DFT results

Formula, Space group, System, expt., Theory, Remark, Result
InGaO3, R-3, -4.5% uniaxial strain along [11-20], unstrained InGaO3 (P63/mmc): volume 11.42 Å³/atom (diffraction), PET-OMat-S (machine-learned potential), -, volume 11.5 A^3/atom
WTeSe, -, "sheet, +1.5% biaxial strain in its plane", -, PBE, -, E_strained − E_unstrained 5.614 meV per atom; average in-plane stress (tensile positive) 1.735 N/m
AlCCrW, P6₃mc, -, -, PBEsol, -, density of states within about 0.2 eV of the Fermi energy 0.731 states/eV per atom
Al₂BiLaO₆, P4₂/mcm, -, -, LAK, doubtful: it includes the strain energy of another functional's geometry, ΔEf -2.96 eV/atom
AsGaInN, P3m1, -, -, PET-MAD-S 1.6 (machine-learned potential), without LO-TO splitting, highest optical phonon frequency at Γ 504 cm⁻¹
MgPbS₃Zn, P3m1, -, -, PW91, -, me* 0.28 mₑ
CoNi2CuAl4, Pmmm, -, -, PBEsol, -, cell length a 2.862 Å; lattice parameter b 5.745 Å; length of lattice vector c 5.781 Å; ρ_calc 6.075 g/cm3; average nearest-neighbor distance 2.474 Å; minimum first-shell distance around Co 2.475 Å
LuNaO₄V, I4mm, -, -, r²SCAN, doubtful: it includes the strain energy of another functional's geometry, ΔEf -2.89 eV/atom
BBr3, P63/m, -, "density 3.41 g/cm³ (hexagonal, calculated from unit cell), a = 6.406, c = 6.864 Å (BCl3 type, 90 K)", r²SCAN, -, ρ_calc 3.541 g/cm3; average nearest-neighbor distance 2.366 Å; cell length a 9.292 Å; length of lattice vector c 3.142 Å; B-site bond length averaged over the 9 nearest neighbours 2.751 Å
half-Heusler hafnium nickel tin, F4̄3m, -, -, PBEsol, -, "theoretical direct gap Eg,dir 1.078 eV"
Co₂MnNi₂Pt₂Ru, P4/mmm, (001)-plane biaxial strain: -2.4%, -, PBE, -, volume 12.6 A^3/atom
AlB₄InMn₄, Cmmm, +2.25% [001]/[100] shear strain, -, r²SCAN, -, density of states within about 0.2 eV of the Fermi energy 0.639 states/eV per atom; spin polarization P close to the Fermi level -26.35 %; max. atomic spin moment ms 1.707 μ_B